DFT results

[PBE] orthorhombic PdSe2: unit-cell edge length a = 6.226 Å, b-axis length = 6.289 Å, unit cell dimension c = 6.290 Å, density ρ = 7.130 g cm⁻³, mean distance to the closest neighbouring atom = 2.494 Å, separation of the closest pair of atoms = 2.437 Å; vs observed: a = 5.77, b = 5.91, c = 7.73 Å (orthorhombic puckered pentagonal layered, single crystal, 300 K, Pbca setting, single-crystal X-ray diffraction, on the paper's own axes), density = 6.77 g/cm³ (distorted pyrite-type orthorhombic)
[PBEsol] MgZnO2 (P3m1), Ga substituting for Zn (site 3 of 3), 1 in 9: unit-cell edge length a = 3.237 Å, unit cell dimension c = 15.81 Å, ⟨d⟩ from the doped site to its 4 NNs = 1.893 Å, ΔV/V (per-atom volumes) = 0.627 %